First-principles data

CuHg(SeO3)2 (space group P21/c); DFT-r2SCAN; largest atomic magnetic moment: 0.68 μB; net magnetization: 0.00 T; energy change from FM to the most stable non-FM ordering: -2 meV per magnetic atom
CdFe4V2O12 (space group P1); r2SCAN+U; incompressibility: 101 GPa
Sc2FeNi4AlB2 (space group P4/mbm); DFT-r2SCAN; ρ_calc: 6.25 g cm⁻³; formation energy with respect to competing phases: 51 meV/atom; energy of cohesion: 5.27 eV per atom; Fermi-level density of states: 0.50 per eV per atom
Ti2IrO6 (space group P21/c); SCAN; ρ_calc: 6.77 g cm⁻³
CuZr2N3 (space group R3m); DFT-r2SCAN; ρ_calc: 6.55 g cm⁻³; formation energy with respect to competing phases: 89 meV/atom; energy of cohesion: 6.26 eV per atom
LiCo2Ge (space group Fm-3m); DFT-r2SCAN; largest atomic magnetic moment: 0.60 μB; net magnetization: 0.00 T; absolute value of the spin polarization at EF: 0.00 %; energy change from FM to the most stable non-FM ordering: -6 meV per magnetic atom
Cu3Be2O5 (space group P42/mmc); DFT-HSE06; calculated lowest direct bandgap: 3.00 eV; ρ_calc: 5.26 g cm⁻³; formation energy with respect to competing phases: 29 meV/atom
Cs2SnI4Cl2 (space group C2/m); DFT-r2SCAN; ρ_calc: 4.20 g cm⁻³; formation energy with respect to competing phases: 18 meV/atom; energy of cohesion: 2.66 eV per atom
W2RhZn (space group P4/nmm); DFT-r2SCAN; atomic volume: 14.8 A^3/atom
zinc metavanadate (ZnV2O6) (space group P-3); r2SCAN+U; calculated lowest direct bandgap: 2.66 eV [measured: ZnV2O6 (C2/m): smallest direct gap = 2.6 eV (powder, diffuse reflectance)]
Bi3S5 (space group C2/m); r2SCAN+rVV10; atomic volume: 24.4 A^3/atom
YNbO3 (space group Pbcm); DFT-r2SCAN; formation enthalpy: -3.32 eV per atom